Simulation summary

vdW-DF-cx predicts that MgGe3Zn2O6 in #156 has a formation energy of -1.38 eV atom⁻¹.
LDA gives MnSe in #26 (-3% axial strain along [100] at fixed cross-section) a magnetic moment of 0.00 Bohr magnetons per atom.
r2SCAN predicts that phi-AgIn2 (under biaxial strain of -0.8% in the (001) plane) has a volume per atom of 22.3 Å³ per atom. In experiments on unstrained AgIn2 (I4/mcm), the volume is 22.17 Å³/atom (diffraction).
PBE predicts that Mg14AlSb in P-6m2 (-2.4% biaxial strain in the (10-10) plane) has a mean in-plane stress (negative in compression) of -1.844 GPa.
PET-OMat-S (machine-learned potential) gives ordered Mg0.5Zn0.5SnO3 in #146 (under biaxial strain of +2% in the (0001) plane) a strain-induced change in total energy of 9.298 meV atom⁻¹ and a mean in-plane stress (negative in compression) of 6.181 GPa.
PBEsol predicts that ordered Mg0.5Zn0.5O in #123 has a theoretical VBM–CBM gap of 1.52 eV. Measurements on Mg0.5Zn0.5O (alloy, P63mc) find a band gap of 4.5 eV (film).
PBEsol predicts that CaCoOSe in #63 has a mean density of states in a window of roughly ±0.2 eV centred on EF of 0.722 states/eV per atom, a DOS spin polarization near EF of -19.61 % and a maximum site-projected spin moment of 1.353 μ_B.
PET-OMAD-S (machine-learned potential) predicts that HfZrN in Pmn21 has a minimum optical phonon frequency ω_min at the Γ point (imaginary modes negative) of 110.1 cm-1.
LAK gives FeSi in #194 (remark: doubtful: it includes the strain energy of another functional's geometry) a relative total energy (P213 phase taken as zero) of 555.8 meV atom⁻¹.
LDA predicts that InB3P4 in #215 has a theoretical VBM–CBM gap of 0.00 eV.
LDA predicts that SnGe in F-43m has a volume per atom of 27.8 Å³ per atom.
LDA predicts that BaSc2B2O7 in R32 has a CBM effective mass of 0.58 mₑ.
LDA predicts that ordered AlAs0.5Sb0.5 in #160 (under biaxial strain of +0.75% in the (0001) plane) has an a of 4.194 Å, a cell parameter along the c axis of 20.35 Å, a D_calc of 4.028 g/cm^3, an average nearest-neighbor distance of 2.509 Å, a smallest first-neighbour distance of aluminum of 2.451 Å and a longest Al–neighbour distance in the first coordination sphere of 2.647 Å.
PBEsol predicts that TaCrC2 in #166 has a mean density of states in a window of roughly ±0.2 eV centred on EF of 0.548 states/eV per atom, an average band velocity magnitude at EF of 3.544 10⁵ m/s, a DOS spin polarization near EF of 31.95 % and a maximum site-projected spin moment of 1.710 μ_B.
MACE-MPA-0 (machine-learned potential) gives Zn6S5Te in #156 a volume per atom of 21.6 Å³ per atom.
PBE+D3(BJ) predicts that MoReS4 in #164 (pressure: 4 GPa) has a volume per atom of 16.0 Å³ per atom.
PBEsol gives Mn3Fe3Sn2 in #187 (under biaxial strain of +1% in the (0001) plane) a mean density of states in a window of roughly ±0.2 eV centred on EF of 0.771 states/eV per atom, a DOS spin polarization near EF of 27.31 %, a maximum site-projected spin moment of 1.888 μ_B, a strain-induced change in total energy of 2.249 meV atom⁻¹ and a mean in-plane stress (negative in compression) of 2.807 GPa.
rSCAN gives CsTlCl3 in #225 (ε_[110] = +1%, uniaxial) a volume per atom of 34.7 Å³ per atom.
PBEsol gives FeCoNi in P3m1 a formation energy of 0.04 eV atom⁻¹.
RPBE gives LaYSc2O6 in #164 a CBM effective mass of 0.98 mₑ.
PBE gives Rb2MoPAs in #71 a theoretical VBM–CBM gap of 0.00 eV.
SevenNet-0 (machine-learned potential) predicts that ordered GaP0.5Sb0.5 in #156 (under biaxial strain of +1% in the (0001) plane) has a strain-induced change in total energy of 1.258 meV atom⁻¹ and a mean in-plane stress (negative in compression) of 0.792 GPa.
PBEsol+D3(BJ) gives InAl2N3 in I-4m2 (remark: without LO-TO splitting) a top zone-centre optical mode of 718 cm-1.
LDA predicts that a two-dimensional structure of ordered Hf0.5Zr0.5SnSe4 has an electron affinity χ of 5.53 eV.
PBEsol predicts that Al3As2Sb in #156 (ε_[0001] = +1.5%, uniaxial) has a volume per atom of 25.2 Å³ per atom.
PET-OMAD-S (machine-learned potential) gives ordered Hf0.25Zr0.5Ti0.25Si2 in #38 a compression modulus of 129 GPa.
PBE predicts that Ge3Sn3N8 in P-6 (-2.4% biaxial strain in the (0001) plane) has a volume per atom of 14.1 Å³ per atom.
PBEsol gives NaCl-type GdN a volume per atom of 14.9 Å³ per atom. Measurements on it find a volume of 15.62 Å³/atom (diffraction).
EAM (force field) predicts that PtFeNi6 in Fm-3m (+1.5% biaxial strain in the (001) plane, other dimensions held) has a strain-induced change in total energy of 6.138 meV atom⁻¹ and a mean in-plane stress (negative in compression) of 5.685 GPa.
PBE gives Li4CaCdSn2 in R-3m (on the lattice of Li4CaCdGe2) an average nearest-neighbor distance of 2.761 Å and an average Sn-site bond length (14 nearest neighbors) of 3.057 Å.
GW (G0W0 from PBE) gives IF3 in Cmc21 a theoretical min. direct gap of 4.877 eV.
PBE predicts that HgScF4 in #166 has a mean density of states in a window of roughly ±0.2 eV centred on EF of 0.152 states/eV per atom.